[r2SCAN meta-GGA] hexagonal Ni6As7 in No. 187: volume = 14.9 A^3/atom
[r2SCAN meta-GGA] monoclinic Y2MgGeO6 in No. 14, (010) surface plane: surface energy = 1.47 J m⁻²
[r2SCAN meta-GGA] tetragonal TiW2Au in No. 129: formation enthalpy = -0.21 eV/atom
[rev-vdW-DF2] orthorhombic NaIrSn2 in No. 63: total magnetic moment per atom = 0.00 μ_B/atom
[HSE06 hybrid DFT] triclinic MnInGa2O6 in No. 2: total magnetic moment per atom = 0.00 μ_B/atom
[r2SCAN meta-GGA] Ba23HgSb8(BO3)8 in P3m1: calculated E_g^SOC = 0.81 eV
[r2SCAN meta-GGA] trigonal ReSiP in No. 156, (0001) surface plane (remark: may be polar): surface energy = 2.17 J m⁻²
[r2SCAN+rVV10] delafossite CuGaO2: volume = 10.8 A^3/atom; vs lab value: volume = 11.32 Å³/atom (diffraction)
[r2SCAN meta-GGA] Ta16Au3Ge3C8 in Imm2: total magnetic moment per atom = 0.00 μ_B/atom
[r2SCAN+rVV10] rhombohedral RbSbO3 in No. 148: hole self-trapping energy = 1.17 eV, separation between the STH level and the top of the valence band = 2.86 eV
[r2SCAN meta-GGA] tetragonal Ra2PoO4 in No. 139: volume = 19.7 A^3/atom
[HSE06 hybrid DFT] monoclinic Hg3Te2Se in No. 5: calculated smallest direct band-gap energy E_g,dir = 1.15 eV
[r2SCAN meta-GGA] monoclinic CsLiBa2TiNb2O10 in No. 12: Wulff area fraction of the main facet family = 83 %, ECS flatness = 9.38, Wulff shape elongation = 1.08
[r2SCAN meta-GGA] monoclinic Mg18Ni8ZnGaSb8Te12 in No. 6, (001) surface plane (remark: on the second side of (001), nearest to Ni and Zn): energy barrier for dissociating gaseous H2 on the surface (r²SCAN) = 0.01 eV
[RPBE] cubic Tb6Mg23 in No. 225, compare: mixture (remark: 4f levels left out): volume calculated with the RPBE functional = 25.87 A^3/atom, energy of formation E_f at the RPBE level = -0.055 eV/atom
[r2SCAN meta-GGA] CuAl2-type Ta2Ni in I4/mcm: volume = 15.4 A^3/atom; vs lab value: volume = 15.55 Å³/atom (diffraction)
[HSE06+TS (on r2SCAN+rVV10's structures)] BeReON2H in Pm, scheme: MBD-FI, parts: layers: exfoliation energy per unit area (HSE06+TS-vdW) = 119.0 meV Å⁻²
[PET-MAD] tetragonal YRu4Ge2 in No. 136, (211) surface plane: adsorption energy of intact N2 from a machine-learned potential, with geometries optimized by the same potential = -1.08 eV
[r2SCAN meta-GGA] tetragonal Hf2Sb in No. 139: volume = 21.9 A^3/atom
[r2SCAN meta-GGA] VMnCo2 in Fm-3m: total magnetic moment per atom = 1.48 μ_B/atom
[r2SCAN meta-GGA] Ca2Sb2O7 in Fd-3m: volume = 12.6 A^3/atom; vs lab value: volume = 12.27 Å³/atom (diffraction)
[optB86b-vdW] orthorhombic TlOCl in No. 59: calculated VBM–CBM gap = 0.67 eV
[DFT (PBEsol)] tetragonal BaCu2CdO4 in No. 121: modulus of elasticity in shear = 45 GPa, Young modulus = 121 GPa
[HSE06 hybrid DFT] rhombohedral CuGeAsS in No. 160: calculated VBM–CBM gap = 0.34 eV
[r2SCAN meta-GGA] tetragonal Mo2FeB2 in No. 127: site magnetic moment (max.) = 2.55 μ_B, volume magnetization μ_0M = 0.00 T, magnitude of the spin polarisation P at the Fermi energy = 0.00 %, FM stabilisation energy against the most favourable competing order = -88 meV per magnetic atom
[r2SCAN meta-GGA] orthorhombic SrIr2B2 in No. 70: modulus of elasticity in shear = 73 GPa, Young modulus = 193 GPa
[r2SCAN+rVV10] monoclinic Bi2S3 in No. 14, neutral vacancy on the S sublattice (VS): change in total cell magnetization due to one vacancy = 0.00 μ_B
[r2SCAN+rVV10] TlTiSbO6 in P312: formation enthalpy = -1.97 eV/atom
[r2SCAN meta-GGA] trigonal Sc3Pb2N2 in No. 164: total magnetic moment per atom = 0.00 μ_B/atom
[revTPSS] tetragonal Sr4Sb2O in No. 122: formation enthalpy = -1.41 eV/atom
[r2SCAN+rVV10] rhombohedral Mg26SnAs18 in No. 166: bulk elastic modulus = 59 GPa
[r2SCAN meta-GGA] rhombohedral Ca6Ni16Si7 in No. 160: volume = 14.3 A^3/atom